Benchmark for PrAu2In4 (Pnma)

Volume: calculated: r²SCAN 23.2 Å³/atom | experiment: 22.42 Å³/atom (293 K, diffraction)